Formula, Symmetry, Functional, ω_p [eV], "v_F,rms [×10⁵ m/s]", Bulk resistivity × electron mean free path [×10⁻¹⁶ Ω m²], "ω_p,min [eV]", Largest intraband plasma frequency [eV], ρ_0λ along the best axis [×10⁻¹⁶ Ω m²], measured
Zr3Co2Au3, P-62m, r²SCAN, 2.98, 3.26, 19.0, 2.71, 3.46, 16.3, -
C40 VSi2, P6422, r²SCAN, 2.79, 2.64, 20.1, 2.32, 3.54, 17.0, plasma energy = 2.75 eV (Drude fit to optical constants)
LaYRhPt, Amm2, r²SCAN, 4.00, 5.17, 16.6, 3.38, 4.32, 13.8, -
SrMgAg2Sn2, P-3m1, r²SCAN, 4.62, 6.91, 16.9, 4.01, 4.89, 15.3, -
BaMgPd2In4, Amm2, r²SCAN, 4.10, 7.12, 22.3, 3.49, 4.71, 16.8, -
IrPdAl2, P4/mmm, r²SCAN, 6.66, 8.89, 10.3, 5.28, 7.25, 8.71, -
CaLaPtGe2, C2/m, r²SCAN, 2.56, 3.71, 30.0, 1.61, 3.40, 18.3, -
Ta6Nb3Pt, P21/m, r²SCAN, 3.48, 2.99, 13.5, 3.04, 3.99, 11.1, -
HfPdPt, I4mm, r²SCAN, 4.56, 5.03, 13.1, 3.98, 4.82, 12.4, -
AgTi2Te4, P2/m, r2SCAN+rVV10, 1.69, 2.35, 46.2, 0.53, 2.18, 30.1, -
NbV3Cr4, P4/mmm, r²SCAN, 5.63, 4.19, 7.19, 5.57, 5.66, 7.02, -
ZrTa5, Cmmm, r²SCAN, 6.57, 4.56, 5.61, 5.89, 7.64, 4.15, -
Sr4GaP4, P42/nmc, r2SCAN+rVV10, 1.77, 2.38, 39.8, 1.67, 1.81, 37.3, -
Ba3MgZn7, Cmcm, r²SCAN, 2.79, 3.14, 23.4, 2.01, 3.83, 13.6, -
ZrAu3Al2, P63/mmc, r²SCAN, 3.71, 4.48, 18.0, 2.93, 4.04, 15.5, -
Sc6Te2S, C2/m, r²SCAN, 2.26, 2.48, 25.6, 1.43, 2.96, 15.1, -